First-principles data

[GGA-PBEsol] TiGeO4 [Pnc2, #30]: ρ_calc = 5.236 g/cm3, average nearest-neighbor distance ⟨dNN⟩ = 1.874 Å, a-axis length = 4.856 Å, unit-cell parameter b = 4.483 Å, unit-cell edge length c = 5.375 Å, average distance from the Ti site to its 6 nearest neighbors = 1.969 Å
[GGA-PBE] NbNiSi [P4222]: ρ_calc = 6.379 g/cm3, average nearest-neighbor distance ⟨dNN⟩ = 2.440 Å, a-axis length = 5.720 Å, unit-cell edge length c = 5.718 Å
[GGA-PBEsol] InGaS3 [I4/mcm]: ρ_calc = 4.724 g/cm3, average nearest-neighbor distance ⟨dNN⟩ = 2.444 Å, a-axis length = 6.581 Å, unit-cell edge length c = 9.114 Å, avg. 1NN shell distance (S site) = 2.540 Å
[GGA-PBEsol] Heusler InAg2Tm: ρ_calc = 10.14 g/cm3, average nearest-neighbor distance ⟨dNN⟩ = 2.983 Å, a-axis length = 6.890 Å, average distance from the Ag site to its 8 nearest neighbors = 2.983 Å [observed: a = 6.867 Å (diffraction)]
[rev-vdW-DF2] HfPtS2Se2 [P-3m1]: ρ_calc = 7.426 g/cm3, average nearest-neighbor distance ⟨dNN⟩ = 2.536 Å, a-axis length = 3.672 Å, unit-cell edge length c = 11.41 Å, average distance from the Hf site to its 6 nearest neighbors = 2.557 Å
[GGA-PBEsol] GaPt2Sb [Pmn21, #31]: ρ_calc = 13.66 g/cm3, average nearest-neighbor distance ⟨dNN⟩ = 2.583 Å, a-axis length = 3.825 Å, unit-cell parameter b = 6.009 Å, unit-cell edge length c = 6.152 Å, average distance from the Pt site to its 10 nearest neighbors = 2.817 Å
[GGA-PBE] TaPb2RuO6 [Fm-3m, #225]: ρ_calc = 10.02 g/cm3, average nearest-neighbor distance ⟨dNN⟩ = 2.174 Å, a-axis length = 8.068 Å, average distance from the Ru site to its 6 nearest neighbors = 2.033 Å
[GGA-PBEsol] PbCsI3 [Pm-3m, #221]: ρ_calc = 4.935 g/cm3, average nearest-neighbor distance ⟨dNN⟩ = 3.376 Å, a-axis length = 6.236 Å, average distance from the Pb site to its 6 nearest neighbors = 3.118 Å [observed: a = 6.289 Å (cubic perovskite)]
[r²SCAN] hexagonal LaCl3 [P63/m, #176]: ρ_calc = 3.793 g/cm3, average nearest-neighbor distance ⟨dNN⟩ = 2.953 Å, a-axis length = 7.530 Å, unit-cell edge length c = 4.373 Å, average distance from the Cl site to its 11 nearest neighbors = 3.300 Å [observed: density = 3.89 g/cm³ (hexagonal), a = 7.483, c = 4.364 Å (hexagonal)]
[GGA-PBEsol] CrLiO2 [C2/m, #12]: ρ_calc = 4.457 g/cm3, average nearest-neighbor distance ⟨dNN⟩ = 2.001 Å, a-axis length = 4.851 Å, unit-cell parameter b = 2.905 Å, unit-cell edge length c = 5.077 Å, conventional-cell β = 108.7 °
[r²SCAN] Mg2CdCaTe4 [Cm]: ρ_calc = 4.027 g/cm3, average nearest-neighbor distance ⟨dNN⟩ = 2.835 Å, a-axis length = 17.36 Å, unit-cell parameter b = 4.684 Å, unit-cell edge length c = 8.127 Å, conventional-cell β = 117.4 °
[rev-vdW-DF2] TaHfTe4 [P2/m, #10]: ρ_calc = 8.578 g/cm3, average nearest-neighbor distance ⟨dNN⟩ = 2.827 Å, a-axis length = 6.575 Å, unit-cell parameter b = 3.795 Å, unit-cell edge length c = 6.749 Å, conventional-cell β = 90.12 °
[GGA-PBE] Ga2Al2N3As [Cm, #8]: ρ_calc = 4.658 g/cm3, average nearest-neighbor distance ⟨dNN⟩ = 2.014 Å, a-axis length = 12.51 Å, unit-cell parameter b = 3.380 Å, unit-cell edge length c = 5.897 Å, conventional-cell β = 117.4 °
[GGA-PBEsol] Al2CdSe2Te2 [P1, #1]: ρ_calc = 4.840 g/cm3, average nearest-neighbor distance ⟨dNN⟩ = 2.501 Å, a-axis length = 7.157 Å, unit-cell parameter b = 7.159 Å, unit-cell edge length c = 8.172 Å
[GGA-PBE] CuAu-ordered GaAs0.5Sb0.5 [P-4m2, #115]: ρ_calc = 5.195 g/cm3, average nearest-neighbor distance ⟨dNN⟩ = 2.566 Å, a-axis length = 4.234 Å, unit-cell edge length c = 5.992 Å, average distance from the As site to its 4 nearest neighbors = 2.537 Å
[GGA-PBE] ordered CuGa0.5Al0.5O2 [C2/m, #12]: ρ_calc = 5.503 g/cm3, average nearest-neighbor distance ⟨dNN⟩ = 1.900 Å, a-axis length = 11.61 Å, unit-cell parameter b = 2.949 Å, unit-cell edge length c = 5.126 Å, conventional-cell β = 98.45 °
[GGA-PBE] ZnAuGe2 [Pmn21]: ρ_calc = 8.964 g/cm3, average nearest-neighbor distance ⟨dNN⟩ = 2.667 Å, a-axis length = 4.015 Å, unit-cell parameter b = 6.465 Å, unit-cell edge length c = 5.818 Å, average distance from the Zn site to its 10 nearest neighbors = 2.896 Å
[GGA-PBEsol] Sn9C [Cm, #8]: ρ_calc = 5.961 g/cm3, average nearest-neighbor distance ⟨dNN⟩ = 2.580 Å, a-axis length = 14.54 Å, unit-cell parameter b = 4.380 Å, unit-cell edge length c = 10.83 Å, conventional-cell β = 119.2 °
[GGA-PBEsol] Ni2PtTaSi4 [Pm, #6]: ρ_calc = 9.033 g/cm3, average nearest-neighbor distance ⟨dNN⟩ = 2.327 Å, a-axis length = 5.076 Å, unit-cell parameter b = 3.474 Å, unit-cell edge length c = 6.506 Å, conventional-cell β = 103.9 °
[PBE+D3(BJ)] SnHfS4 [P-3m1, #164]: ρ_calc = 5.344 g/cm3, average nearest-neighbor distance ⟨dNN⟩ = 2.558 Å, a-axis length = 3.631 Å, unit-cell edge length c = 11.58 Å, average distance from the Sn site to its 6 nearest neighbors = 2.572 Å
[GGA-PBE] ordered Zr0.25Ti0.75Si [Pm, #6]: ρ_calc = 4.594 g/cm3, average nearest-neighbor distance ⟨dNN⟩ = 2.518 Å, a-axis length = 5.099 Å, unit-cell parameter b = 3.687 Å, unit-cell edge length c = 6.676 Å, conventional-cell β = 90.61 °
[GGA-PBE] γ-Ge3N4 [Fd-3m]: ρ_calc = 6.337 g/cm3, average nearest-neighbor distance ⟨dNN⟩ = 1.945 Å, a-axis length = 8.312 Å, avg. 1NN shell distance (Ge site) = 1.988 Å [observed: density = 6.57 g/cm³ (γ, spinel), a = 8.213 Å (powder, X-ray diffraction)]
[GGA-PBE] CuPdLi [Imma, #74]: ρ_calc = 6.373 g/cm3, average nearest-neighbor distance ⟨dNN⟩ = 2.627 Å, a-axis length = 4.860 Å, unit-cell edge length c = 7.073 Å, average distance from the Pd site to its 12 nearest neighbors = 2.755 Å
[GGA-PBEsol] Hf2SnPbO6 [P4/mmm, #123]: ρ_calc = 9.297 g/cm3, average nearest-neighbor distance ⟨dNN⟩ = 2.225 Å, a-axis length = 4.113 Å, unit-cell edge length c = 8.225 Å, average distance from the Hf site to its 6 nearest neighbors = 2.056 Å
[GGA-PBEsol] Hf2TiCN2 [P-3m1, #164]: ρ_calc = 11.21 g/cm3, average nearest-neighbor distance ⟨dNN⟩ = 2.211 Å, a-axis length = 3.154 Å, unit-cell edge length c = 7.650 Å, average distance from the Hf site to its 6 nearest neighbors = 2.250 Å
[r²SCAN] HfZr3C2Ge2 [Cmm2]: ρ_calc = 6.147 g/cm3, average nearest-neighbor distance ⟨dNN⟩ = 2.236 Å, a-axis length = 7.040 Å, unit-cell parameter b = 7.380 Å, unit-cell edge length c = 6.462 Å, average distance from the Hf site to its 4 nearest neighbors = 2.419 Å
[r²SCAN] cubic Ti2C, biaxial ε∥ = +3%, (001) plane: ρ_calc = 4.354 g/cm3, average nearest-neighbor distance ⟨dNN⟩ = 2.088 Å, minimum first-shell coordination distance d_min of C = 2.088 Å, longest center-to-vertex distance in the C coordination polyhedron = 2.133 Å, strain component in the direction normal to (001) = -3.509 %
[GGA-PBE] LaGe2TaO8 [I-4m2, #119]: ρ_calc = 6.312 g/cm3, average nearest-neighbor distance ⟨dNN⟩ = 1.860 Å, a-axis length = 7.045 Å, unit-cell edge length c = 6.288 Å, average distance from the Ge site to its 4 nearest neighbors = 1.782 Å
[PBE+D3(BJ)] AuSbS2 [P4mm]: ρ_calc = 7.400 g/cm3, average nearest-neighbor distance ⟨dNN⟩ = 2.517 Å, a-axis length = 4.896 Å, unit-cell edge length c = 3.584 Å, average distance from the S site to its 2 nearest neighbors = 2.456 Å
[GGA-PBEsol] ordered PbSe0.5Te0.5 [R-3m, #166]: ρ_calc = 8.369 g/cm3, average nearest-neighbor distance ⟨dNN⟩ = 3.102 Å, a-axis length = 4.434 Å, unit-cell edge length c = 21.71 Å, average distance from the Pb site to its 6 nearest neighbors = 3.136 Å
[DFT-LDA] GaInLu3N5 [R3m, #160]: ρ_calc = 10.88 g/cm3, average nearest-neighbor distance ⟨dNN⟩ = 2.270 Å, a-axis length = 3.263 Å, unit-cell edge length c = 38.70 Å, average distance from the Lu site to its 6 nearest neighbors = 2.302 Å
[GGA-PBEsol] MgGaScO4 [R3m, #160]: ρ_calc = 4.282 g/cm3, average nearest-neighbor distance ⟨dNN⟩ = 1.971 Å, a-axis length = 3.299 Å, unit-cell edge length c = 25.05 Å, average distance from the Sc site to its 6 nearest neighbors = 2.148 Å